Calculated properties

MgCo6Ge6 [P6/mmm] (+1% (10-10) biaxial strain) was studied in LDA, where its DOS near EF (about ±0.4 eV) equals 0.665 states/eV per atom.

Within PBE, Ge2ZrTiO6 [Pmm2] (remark: without LO-TO splitting) is found to have a highest phonon wavenumber at q = 0 (without LO–TO splitting) of 824 cm-1.

As measured, SiO2 (phase not stated) has a band gap of 9.0 eV (300 K). beta-quartz silica was studied in PBE, where its calculated band-gap energy equals 5.54 eV.

Within TPSS, Pr2VCrO6 [P4/mmm] is found to have a magnetic moment of 0.90 μ_B/atom.

Fe4Co3Pd [P4/mmm] (P4/mmm ordering, 50% unlike pairs) was studied in PBEsol, where its mean atomic volume equals 11.6 Å^3/atom.

InCuO [Aem2] was studied in PBEsol, where its DOS near EF (about ±0.4 eV) equals 0.203 states/eV per atom.

Within HSE06, AlBN2 [P3m1] is found to have a calculated band-gap energy of 3.19 eV.

Bi4As [I4/mmm] was studied in PBE (remark: doubtful), where its DOS near EF (about ±0.2 eV) equals 0.654 states/eV per atom.

As measured, AgCuS (Cmcm) has a = 4.06, b = 6.66, c = 7.99 Å (diffraction, on the paper's own axes). As measured, unstrained AgCuS (stromeyerite, Cmcm) has a density of 6.26 g/cm³ (from X-ray cell). silver copper sulfide [Cmcm] (-1.2% (010) biaxial strain) was studied in PBE, where its cell parameter a equals 3.926 angstrom, its cell parameter along the b axis equals 6.906 angstrom, its cell parameter along the c axis equals 8.367 angstrom, its mass density equals 5.958 g/cc, its average nearest-neighbor distance equals 2.330 angstrom and its min. Ag–1NN distance equals 2.440 angstrom.

Within HSE06, scheelite-type potassium pertechnetate (P = 6 GPa) is found to have a calculated band-gap energy of 4.55 eV.

Within revTPSS, Ta2TiIrO8 [Imm2] is found to have a DOS near EF (about ±0.4 eV) of 0.197 states/eV per atom.

When InSb (F-43m) is measured, the volume is 33.98 Å³/atom (diffraction). Within SevenNet-0 (machine-learned potential), rock salt indium antimonide is found to have a mean atomic volume of 28.9 Å^3/atom.

Within SevenNet-l3i5 (machine-learned potential), Ca2CuFeO4 [P4/mmm] is found to have a compression modulus of 114 GPa.

InGaAl2Sb4 [P-4m2] was studied in r2SCAN, where its C13 equals 38.05 GPa, its C33 equals 79.60 GPa, its C44 equals 37.67 GPa, its Poisson's ratio from the Hill-averaged bulk and shear moduli equals 0.259, its Vickers hardness predicted by an empirical model equals 4.518 GPa and its vL (polycrystal) equals 4.325 km/s.

Within HSE06, KLaBiTaO6 [P4mm] is found to have a calculated band-gap energy of 2.93 eV.

Within CHGNet 0.3.0 (machine-learned potential), GeHf2O6 [C222] (+2% biaxial strain in the (100) plane, other dimensions held) is found to have an energy relative to the unstrained structure of 8.268 meV per atom and a mean in-plane stress σ∥ (positive = tensile) of 2.929 GPa.

When MoSe2 (P63/mmc) is measured, the electron mass is 0.8 m_e (monolayer). 3R-MoSe2 [R3m] (+0.75% biaxial strain in the (0001) plane) was studied in GFN1-xTB (tight binding) (remark: doubtful: it relaxed to a cell whose proportions differ from the given one's by over 8%), where its average electron effective mass equals 0.92 m₀.

W2GeSi3 [Amm2] (-1% uniaxial strain along [100]) was studied in PBE (remark: doubtful: the k-mesh, or the interpolation on it, may be too coarse), where its DOS near EF (about ±0.2 eV) equals 0.132 states/eV per atom.

NaAgClBr [R3m] was studied in PBE, where its lowest zone-center optical phonon frequency (negative if imaginary) equals 57.06 cm-1 and its ε∞ (isotropic average) equals 3.637.

Within LDA, In3Al2P5 [R3m] (+2.4% equibiaxial strain in (0001), other strain components zero) is found to have an average electron effective mass of 0.08 m₀.

TaNbN2 [P-6m2] (+3% biaxial strain in the (11-20) plane, other dimensions held) was studied in PBE, where its calculated band-gap energy equals 0.00 eV.

Within HSE06@PBE, Ga3P2As [P3m1] ([1-100]–[0001] shear strain: +3.6%) is found to have a calculated direct band gap of 2.013 eV.

In experiments on HgTe (F-43m), the volume is 33.85 Å³/atom (diffraction). mercury telluride [F-43m] was studied in PBEsol, where its mean atomic volume equals 34.6 Å^3/atom.

Within LAK, CuAl3 [C2/m] is found to have a DOS near EF (about ±0.2 eV) of 0.331 states/eV per atom and an average vF of 11.49 10⁵ m/s.